First-principles data

ordered Hf0.5Zr0.5SiS [Imma, #74]; PBE (remark: doubtful); isotropic shear modulus μ (Hill approximation): 83.65 GPa; VRH-averaged elastic modulus E: 206.2 GPa; νH: 0.233; speed of sound (longitudinal, polycrystalline): 6.141 km s⁻¹; isotropic aggregate VS: 3.626 km s⁻¹; Debye temperature from elastic wave velocities: 465.5 K
ordered BiSbSe1.5Te1.5 [Pm, #6], 2D form, N = 2 layers; r2SCAN+D3(BJ) (remark: doubtful); conduction band minimum below the vacuum level: 4.27 eV
gold [Im-3m, #229]; PBE; N(E) within ~0.4 eV of EF: 0.242 states/eV per atom
BaFe2P2O8 [P-1], (100) surface, 4.0 Å film; vdW-DF-C09; magnetic moment: 0.62 Bohr magnetons per atom
SrGaAl [P-6m2], neutral Sr vacancy, 24-atom cell; PBEsol; mean outward NN displacement Δr around the defect: -0.010 Å; max. displacement of host atoms: 0.105 Å
AgGaTe2 [I-42d]; r2SCAN; unit-cell edge length a: 6.356 Å; unit cell dimension c: 12.14 Å [measured: a = 6.288, c = 11.949 Å (chalcopyrite)]
ordered BaHf0.5Zr0.5S3 [P21/c, #14]; rev-vdW-DF2 (remark: doubtful); orientationally averaged effective hole mass (harmonic average): 0.378 mₑ
wolframite-type scandium orthotantalate(001) surface, 5.2-Å-thick slab; PBEsol; conduction band minimum below the vacuum level: 3.76 eV
rock-salt rubidium hydride [Fm-3m, #225], Rb-site Na, 1 in every 27 substituted; r2SCAN; computed max. energy gap near EF: 3.317 eV; computed electronic gap between occupied and empty levels: 3.317 eV [measured: undoped RbH (Fm-3m): band gap 4.91 eV (powder, optical transmission)]
ordered W0.25Mo0.75(010) surface [Immm, #71], 6.7-Å-thick slab; PBEsol; N(E) within ~0.2 eV of EF: 0.976 states/eV per atom
Ga2AlNAs2(100) surface [I-4m2, #119], 7.5-Å-thick slab; PBEsol; surface energy: 0.62 J m-2
Ba2BiTaO6 [C2/m]; SevenNet-0 (machine-learned potential); formation energy per atom: -2.59 eV/atom
CoNi2Si6(001) surface [Immm, #71], 22.7-Å-thick slab; PBE (remark: doubtful: it includes the strain energy of another functional's geometry); surface energy: 1.29 J m-2
InGa5As6 [P3m1, #156], Ga-site Ge (site 2 of 5), 1 in every 20 substituted; PBE (remark: doubtful); total spin magnetic moment of the cell: 0.333 μB; maximum local spin moment: 0.033 μB
ordered In0.2Al0.2Ga0.6N [P2/m, #10]; PBEsol; mean atomic volume: 9.8 Å³/atom
gallium bismide(100) surface [P4/nmm, #129], 4.7-Å-thick slab; MS2 (remark: doubtful: it includes the strain energy of another functional's geometry); surface energy: 0.50 J m-2
indium metal [Fm-3m, #225], substitutional Cd dopant, 1 in every 27 substituted; LDA; N(E) within ~0.4 eV of EF: 0.437 states/eV per atom
tungsten mononitride(10-10) surface [P63mc, #186], 5.0-Å-thick slab; PBE (remark: doubtful: it includes the strain energy of another functional's geometry); surface energy: 1.07 J m-2
ScAlN2 [R-3m], Pb substituting for Sc, under +2% of biaxial strain in the (0001) plane ({111} on the underlying cubic axes), 1 in 8; PET-MAD-S 1.6 (machine-learned potential); ΔE_sub: 7.64 eV
MnBi2Se2Te2 [R3m, #160], 2D form, N = 2 layers; r2SCAN+rVV10 (remark: doubtful); conduction band minimum below the vacuum level: 3.85 eV
NiCu2(111) surface [Fm-3m, #225], 19.0-Å-thick slab; SevenNet-l3i5 (machine-learned potential); surface energy: 1.07 J m-2
rhombohedral CrCl3 [R-3], sheet, 2 layers; rVV10; maximum local spin moment: 2.638 μB
ordered Sn0.5Ge0.5Te(010) surface [Cm, #8], 8.6-Å-thick slab; r2SCAN; ionization potential (IP): 4.86 eV
tungsten sulfide selenide [P-3m1, #164], 2D form, N = 3 layers; PBE+D3(BJ); computed lowest direct band-gap energy E_dir: 1.734 eV [measured: WSeS (alloy, P63/mmc): optical gap 1.77 eV (1 layer, micro-photoluminescence peak)]